Simulation summary

Calculations on CrTiSiO5 [C2/c] (transition: Néel) with r2SCAN+U linear response, Monte Carlo yield a T_N (linear response) of 202 K. Calculations on ThK<sub>2</sub>O<sub>3</sub> [No. 15] with DFT-PBE yield a density of 5.38 g/cm³, an E<sub>compound</sub> − E<sub>competing</sub> phases of 68 meV/atom and an E<sub>coh</sub> of 5.42 eV atom⁻¹. In experiments on ThK2O3 (monoclinic, Li2TiO3 type, C2/c), the density is 5.4 g/cm³ (experimental density). With DFT-r2SCAN, we obtain for Re<sub>2</sub>K<sub>4</sub>OCl<sub>10</sub> [No. 139] a bulk modulus K of 16 GPa. Calculations on the AlY<sub>3</sub>(221) surface [No. 221] with DFT-r2SCAN yield a surface formation energy of 1.1 J m-2. Calculations on RbK2ScF6 [Fm-3m] with DFT-r2SCAN yield an atomic volume of 19 Å^3/atom. Calculations on CuLu<sub>2</sub>LiTe<sub>4</sub> [No. 156] with DFT-r2SCAN yield a net magnetization of 0.0 Bohr magnetons per atom. With DFT-r2SCAN, we obtain for MnCuSr<sub>2</sub>O<sub>3</sub>S [No. 129] (remark: the magnetic order is undecided) a maximum on-site magnetic moment of 3.23 Bohr magnetons, a saturation magnetization of 0.40 T, an abs((N_↑ − N_↓)/(N_↑ + N_↓)) at E<sub>F</sub> of 81 % and a magnetic energy difference ΔE = E<sub>other</sub> − E<sub>FM</sub> (lowest-energy other order) of 1 meV per magnetic atom. As measured, it has an ordered moment of 2.83 μB (for Mn, neutron powder diffraction). Calculations on ZnRb<sub>2</sub>SiTe<sub>4</sub> [No. 5] with DFT-r2SCAN yield an atomic volume of 38 Å^3/atom. Calculations on 2H-NbSe2 [P63/mmc] with optB86b-vdW yield a density of 6.45 g/cm³ and a D(E<sub>F</sub>) of 0.947 per eV per atom. Experiment gives NbSe2 (P63/mmc) a density of 6.3 g/cm³ (hexagonal, 298 K). Calculations on RaReO3 [Pm-3m] with DFT-r2SCAN yield an E<sub>f</sub> of -2.2 eV atom⁻¹. Calculations on Li<sub>4</sub>NF [No. 125] with DFT-HSE06 yield an atomic volume of 9 Å^3/atom. With DFT-PBE, we obtain for KZC (K<sub>2</sub>ZnCl<sub>4</sub>) [No. 4] an atomic volume of 31 Å^3/atom. Experimentally, K2ZnCl4 (Pna21) has a volume of 29.54 Å³/atom (diffraction). With HSEsol, we obtain for SnRa<sub>2</sub>Br<sub>3</sub>Cl<sub>3</sub> [No. 14] an E<sub>f</sub> of -2.0 eV atom⁻¹. With DFT-PBE, we obtain for defect chalcopyrite cadmium gallium sulfide [No. 82] an atomic volume of 24 Å^3/atom. In experiments on it, the volume is 22.37 Å³/atom (diffraction). Calculations on MoLaO<sub>3</sub> [No. 167] (transition: Néel) with r2SCAN+U fit to orders, mean field yield a T_N^MF (total-energy mapping) of 416 K. With DFT-PBEsol, we obtain for LuTaO4 [P-1] an E<sub>f</sub> of -3.3 eV atom⁻¹. Calculations on CrCo<sub>2</sub>LiO<sub>4</sub> [No. 2] with r2SCAN+U yield a net magnetization of 1.1 Bohr magnetons per atom. With r2SCAN+rVV10, we obtain for GaSi2As [I-42d] a net magnetization of 0.0 Bohr magnetons per atom. Calculations on PrMg5Pt3 [Amm2] with DFT-PBEsol (remark: 4f moments left out) yield a net magnetization of 0.0 Bohr magnetons per atom. With DFT-PBE, we obtain for Ru<sub>2</sub>CaAs<sub>2</sub> [No. 139] a net magnetization of 0.0 Bohr magnetons per atom. With r2SCAN+rVV10, we obtain for HgCuSCl [No. 10] a calculated electronic band gap of 0.6 eV. Experimentally, HgCuSCl (orthorhombic) has a band gap of 1.52 eV (298 K). Calculations on Au<sub>4</sub>PtMg [No. 38] with DFT-r2SCAN yield a bulk modulus K of 150 GPa. With DFT-HSE06, we obtain for spinel mercury chromite a calculated electronic band gap of 2.4 eV. With a learned potential, which relaxed it where DFT didn't, we obtain for GaNi<sub>2</sub>MgH [No. 123] an equilibrium volume predicted by a machine-learned interatomic potential of 10.79 Å^3/atom, an energy of formation from structural optimisation using only a machine-learning force field of -0.323 eV atom⁻¹ and an energy above hull (E<sub>hull</sub>) from relaxation with only a machine learning interatomic potential of 33 meV/atom. With r2SCAN+D3, we obtain for Bi<sub>3</sub>Te<sub>3</sub>BrCl<sub>2</sub> [No. 157] a net magnetization of 0.0 Bohr magnetons per atom. Calculations on Sn<sub>5</sub>Ni<sub>2</sub>Na<sub>5</sub>As<sub>6</sub> [No. 156] with DFT-r2SCAN yield a density of 4.90 g/cm³, an E<sub>compound</sub> − E<sub>competing</sub> phases of 40 meV/atom, an E<sub>coh</sub> of 3.04 eV atom⁻¹ and a D(E<sub>F</sub>) of 0.25 per eV per atom. With HSEsol, we obtain for rhombohedral ZnIn2S4 [R3m] an E<sub>f</sub> of -0.7 eV atom⁻¹. With DFT-r2SCAN, we obtain for BaSiN2 [Cmce] an E<sub>f</sub> of -1.4 eV atom⁻¹. With DFT-r2SCAN, we obtain for CdEuSi [No. 186] an E<sub>f</sub> of -0.5 eV atom⁻¹. With r2SCAN+U, we obtain for MnCrO3(OH) [P21] a maximum on-site magnetic moment of 2.57 Bohr magnetons, a saturation magnetization of 0.00 T and a magnetic energy difference ΔE = E<sub>other</sub> − E<sub>FM</sub> (lowest-energy other order) of -11 meV per magnetic atom. Calculations on Ag<sub>2</sub>SrC<sub>2</sub>O<sub>6</sub> [No. 166] with DFT-r2SCAN yield an atomic volume of 14 Å^3/atom. Calculations on VAg<sub>2</sub>LiO<sub>4</sub> [No. 112] with r2SCAN+rVV10 yield an atomic volume of 13 Å^3/atom.